At the r2SCAN meta-GGA level, CuAu-ordered copper thiogallate (P-4m2, #115) (no spin) shows a density of 4.42 g/cm³ and a cohesive energy of 3.86 eV/atom. Measurements on CuGaS2 (gallite, I-42d) find a density of 4.35 g/cm³ (calculated from X-ray cell).
At the r²SCAN+rVV10 level, the (210) surface of TiO2 (P4/nmm) shows a semilocal ionisation energy of 8.42 eV and a semilocal electron affinity of 6.72 eV. As measured, TiO2 (anatase, I41/amd) has an ionisation energy of 7.3 eV (valence band maximum relative to vacuum). As measured, TiO2 (rutile, P42/mnm) has an electron affinity of 4 eV (single crystal, derived from Au barrier height, assuming effective mass 9 m0, Au Schottky barrier).
According to r2SCAN meta-GGA, LiAl3Ti2O9 (P-3) has a net magnetic moment of 0.0 μB per atom.
At the r2SCAN meta-GGA level, CuHfSiAs (P4/nmm, #129) shows a formation energy of -0.6 eV per atom.
At the DD-r²SCANH level, LiVO<sub>4</sub>H<sub>2</sub> (Fdd2, #43) shows an excess of the least direct gap over the band gap by DD-r2SCANH of 0.00 eV.
At the PBEsol interface lineup with HSE06 oxide band edges level, the TiC/HfO<sub>2</sub> (1.8 nm)/SiO<sub>2</sub> (0.4 nm) gate stack with 1 Al in the cap plane, 2 N in the oxygen plane and 4 Al in the contact plane shows an effective work function of 4.52 eV.
According to VASP (PBEsol with hybrid band edges), ZnTe, doped with 10^17.5 cm⁻³ As, grown at 500 °C with anion share 0 (remark: in holes, at the solubility limit) has a log10 of the doping limit per cm³ of 18.05.
At the r2SCAN meta-GGA level, Tc<sub>2</sub>TaCuS<sub>4</sub> (P-1, #2) shows a volume of 17 Å³ per atom.
At the r2SCAN meta-GGA level, Rh<sub>2</sub>LaSi<sub>2</sub> (I4/mmm, #139) shows a density of 7.55 g/cm³, an energy above competing phases of -61 meV/atom, a cohesive energy of 5.96 eV/atom and a states at Fermi level of 0.50 per eV per atom.
According to r2SCAN meta-GGA, U2SiAs (C2/m) has a volume of 24 Å³ per atom.
At the VASP (PBE) level, a 2:1 CN:Br mixed monolayer on the silicon face of cubic (3C) SiC(111) shows a grafting energy of 0.241 eV per site, an ionisation potential of 9.16 eV and an electron affinity of 7.81 eV.
At the r2SCAN meta-GGA level, VTaO<sub>5</sub> (P4/n, #85) shows a volume of 13 Å³ per atom. Experimentally, VTaO5 (Pnma) has a volume of 16.19 Å³/atom (diffraction).
According to our DFT code (r²SCAN), SnS:Na ([Na] = 10^19.11 cm⁻³, growth temperature 390 °C, anion share 1) (remark: an upper limit) has a log10 of the compensating charge per cm³ of 12.
According to r2SCAN meta-GGA, GdHTe (P-6m2, #187) has a formation energy of -1.3 eV per atom.
According to r2SCAN meta-GGA, CuBa<sub>2</sub>O<sub>2</sub>I (Pmmn, #59) has a formation energy of -2.1 eV per atom.
According to r²SCAN+rVV10, ReVO<sub>6</sub> (C2, #5) has a density of 5.62 g/cm³, an energy above competing phases of 14 meV/atom and a cohesive energy of 5.76 eV/atom.